Simulation summary

With r2SCAN, we obtain for Bi2SI in R-3m, #166 a plasmonic FOM (−Re ε/Im ε) at 633 nm of 0.00, a reflectance (633 nm) of 37 %, a visible light transmission (VLT) at 10 nm film thickness of 39 % and a polarised reflectance contrast ΔR at 633 nm of 7 points. Calculations on LaBiTa2O8 in C2, #5 with r2SCAN+rVV10 yield an E_form of -3.00 eV/atom. Calculations on Be(BF4)F in C2, #5 with r2SCAN+rVV10 yield a magnetic moment per atom of 0.00 μB per atom. With HSE06, we obtain for Cs2Bi2ZnS5 in Pnma a computed smallest valence-to-conduction band separation at the same k-point of 2.48 eV. With HSE06, we obtain for CsPb2Nb3O10 in P4/mmm, #123 a computed smallest valence-to-conduction band separation at the same k-point of 3.49 eV, a computed band gap in the presence of spin-orbit coupling of 2.52 eV, a theoretical density of 6.78 g/cm³ and an energy above the lowest-energy combination of other phases of 11 meV atom⁻¹. With PBEsol, we obtain for ReB6 in P-6m2 a magnetic moment per atom of 0.00 μB per atom. With HSE06, we obtain for monoclinic NaSbS2 in C2/c, #15 a computed energy band gap of 1.68 eV. Measurements on it find an optical gap of 1.73 eV (at room temperature, by diffuse reflectance, on a powder). With rev-vdW-DF2, we obtain for Na2MgF4 in C2/m, #12 a theoretical density of 2.44 g/cm³. Calculations on YIr3GaSi in P-6m2, #187 with r2SCAN yield a magnetic moment per atom of 0.00 μB per atom. With r2SCAN+rVV10, we obtain for CsNiF5 in Immm, #71 (remark: the magnetic order is undecided) a maximum magnetic moment on an individual atom of 0.49 Bohr magnetons, a magnetization of 0.06 T and an energy change from FM to the most stable non-FM ordering of 1 meV per magnetic atom. With r2SCAN+rVV10, we obtain for InTeBr in P21/c a magnetic moment per atom of 0.00 μB per atom. Calculations on MgPtI6 in P312, #149 with r2SCAN yield an electric field gradient V_zz at the I site of 78.97 10²¹ V/m², an I quadrupolar asymmetry parameter η_Q of 0.42 and a quadrupole coupling constant (QCC) of iodine-127 of 1313.7 MHz.